Calculated properties

Formula & Space group & System & lab value & Functional & Volume [Å³ per atom] \\
\hline
Ca2DyO3 & P-3m1 & - & - & HSE06 & 14.2 \\
monoclinic Cu$_{2}$AgNi$_{3}$O$_{6}$ & C2/m, monoclinic & - & - & SevenNet-l3i5 (machine-learned potential) & 10.5 \\
monoclinic ordered Sn$_{0.5}$Ge$_{0.5}$Se$_{2}$ & C2/m, monoclinic & - & - & LDA & 22.9 \\
HfZrInN & P-3m1 & - & - & HSE06 & 17.0 \\
MgTiCuZn & F-43m & at 5 GPa & - & PBEsol & 14.2 \\
rhombohedral CaLa$_{2}$Ir & R3m, rhombohedral & under an applied pressure of 2 GPa & - & AM05 & 33.4 \\
B8 barium oxide & - & - & - & WC & 20.0 \\
In5As4Sb & I-4m2 & +2.4% uniaxial strain along [001] & - & WC & 30.0 \\
Sn2GeSe2S & Cm & - & - & HSE03 & 25.9 \\
hexagonal lithium niobite (LiNbO$_{2}$) & P6$_{3}$/mmc, hexagonal & -3% axial strain in the [11$\bar{2}$0] direction & unstrained LiNbO2 (P63/mmc): volume = 9.66 Å³/atom (diffraction) & r2SCAN & 9.3 \\
rhombohedral Fr$_{4}$ZnP$_{2}$ & R$\bar{3}$m, rhombohedral & - & - & PBEsol & 42.7 \\
rhombohedral Sn$_{3}$Te$_{5}$Se & R3, rhombohedral & - & - & LDA & 28.8 \\